Simulation summary

| formula | symmetry | functional | mean atomic volume at room temperature from the PBEsol functional with lattice vibrations [Å3/atom] | expt. |
|---|---|---|---|---|
| NiSi2P3 | Cm | PBEsol, at 300 K with vibrations | 17.07 | - |
| MoPt | Pmma | PBEsol, at 300 K with vibrations | 14.97 | - |
| titanium tin carbide MAX phase | #194 | PBEsol, at 300 K with vibrations | 14.68 | - |
| PaThC₂ | #166 | PBEsol, at 300 K with vibrations | 17.27 | - |
| BeZrP | #194 | PBEsol, at 300 K with vibrations | 13.52 | - |
| Nb₆Zr₃Ge₂C₇ | #166 | PBEsol, at 300 K with vibrations | 13.04 | - |
| ZrRuSi3 | I4mm | PBEsol, at 300 K with vibrations | 15.90 | - |
| Ni₂TbP₂ | #139 | PBEsol, at 300 K with vibrations | 13.85 | volume 14.01 Å³/atom (diffraction) |
| Al₃Mo₂Zr₃B | #193 | PBEsol, at 300 K with vibrations | 16.45 | - |
| Cd₂Au₄Sr | #139 | PBEsol, at 300 K with vibrations | 20.76 | - |
| filled skutterudite Os₄LaSb₁₂ | - | PBEsol, at 300 K with vibrations | 23.90 | - |
| IrTh | #62 | PBEsol, at 300 K with vibrations | 22.89 | - |
| PbSr₂Na₂O₅ | #2 | PBEsol, at 300 K with vibrations | 14.94 | - |
| Al₄CS₄ | #82 | PBEsol, at 300 K with vibrations | 18.28 | - |
| Rh₆MgCa₄Sb₆ | #229 | PBEsol, at 300 K with vibrations | 20.50 | - |
| Sn₃Zr₅B | #193 | PBEsol, at 300 K with vibrations | 20.04 | - |
| Cu₃RhYb₂ | #166 | PBEsol, at 300 K with vibrations | 16.15 | - |
| Ti2ReB2 | P4/mbm | PBEsol, at 300 K with vibrations | 11.02 | volume 11.09 Å³/atom (diffraction) |
| SnNaAs | #186 | PBEsol, at 300 K with vibrations | 27.45 | - |
| potassium hexaboride (KB₆) | #221 | PBEsol, at 300 K with vibrations | 10.72 | - |
| Zn₁₂Lu | #139 | PBEsol, at 300 K with vibrations | 14.95 | - |
| SnZrHf₂N | #63 | PBEsol, at 300 K with vibrations | 17.57 | - |
| NaBa2BiO | P4/mmm | PBEsol, at 300 K with vibrations | 28.94 | - |
| VLa₃Sb₅ | #193 | PBEsol, at 300 K with vibrations | 26.69 | - |